First-principles data

At the MACE-MPA-0 (machine-learned potential) level, NiFe in No. 221 shows an energy per atom referenced to the R-3m structure of 38.19 meV/atom.

At the GLLB-SC level, SnSi3O8 in No. 12 shows an average electron effective mass of 0.43 m_e.

At the HSEsol level, CdI2-type ZrSe2 (on the lattice of SnSe2) shows a calculated minimum direct band gap of 1.502 eV. Measurements on unstrained ZrSe2 (P-3m1) find a smallest direct gap of 1.61 eV.

According to MACE-MPA-0 (machine-learned potential), Sr2RuSnO6 in No. 127 has an E_form of -2.1 eV per atom.

According to GGA-PBEsol, PbBi2TiO6 in R3 (+1% biaxial strain in the (0001) plane) has a cell length a of 5.935 Å, a length of lattice vector c of 14.68 Å, a D_calc of 8.553 g/cm³, a ⟨d_NN⟩ of 2.098 Å, a d_min(O–first shell) of 1.897 Å and a longest O–X distance (X = first-shell neighbor) of 2.666 Å.

According to GGA-PBE, TaGe in No. 216 (remark: doubtful: the cell is unstable against strain in DFT) has a c11 of 96.39 GPa, a c12 of 84.47 GPa and a c44 of -12.32 GPa.

According to GGA-PBEsol, Sn2Ge5Si in No. 156 (+2.25% uniaxial strain along [0001], other dimensions held) has a ⟨d_NN⟩ of 2.510 Å, a d_min(Ge–first shell) of 2.452 Å and a longest Ge–X distance (X = first-shell neighbor) of 2.702 Å.

According to GGA-PBEsol, InBNP in No. 156 (-1.6% biaxial strain in the (0001) plane) has an ε_⊥ (normal to the (0001) plane) of 0.484 %.

At the WC level, TaW4Mo3 in No. 65 (+2% uniaxial strain along [010]) shows an electronic DOS in a window of about ±0.2 eV centered on the Fermi energy of 0.472 states/eV per atom.

According to LDA+U, Ti2N2O in No. 36 (remark: doubtful) has a directional harmonic mean hole mass ⟨1/m_h*⟩⁻¹ of 2.093 m_e.

According to GW (G0W0@PBEsol), alpha-Li3N (-0.5% uniaxial strain along [0001]) has a calculated band gap E_g of 1.9 eV. Experimentally, unstrained Li3N (hexagonal alpha-Li3N, P6/mmm) has a band gap of 2.18 eV (single crystal, optical measurement).

At the GGA-PBEsol level, LiScO2 in P41212 shows a bulk modulus of 69 GPa.